DFT results

formula & symmetry & system & theory & result & observed \\
\hline
monoclinic In4TeSeS2 & Cm & - & rVV10 & bulk modulus 26 GPa & - \\
cubic ordered Na$_{2}$Se$_{0.25}$S$_{0.75}$ & Pm-3m & - & optB88-vdW & computed band-gap energy 2.39 eV & - \\
orthorhombic PbO & Pnma & under biaxial strain of -3% in the (100) plane & HSE06 & computed E$_{g}$ (direct) 2.619 eV & unstrained PbO (P4/nmm): smallest direct gap = 2.84 eV (300 K, optical absorption) \\
tetragonal GeS$_{2}$ & P4$_{2}$/nmc & - & r2SCAN+rVV10 & mean atomic volume 22.2 Å³/atom & GeS2 (I-42d): volume = 22.88 Å³/atom (diffraction) \\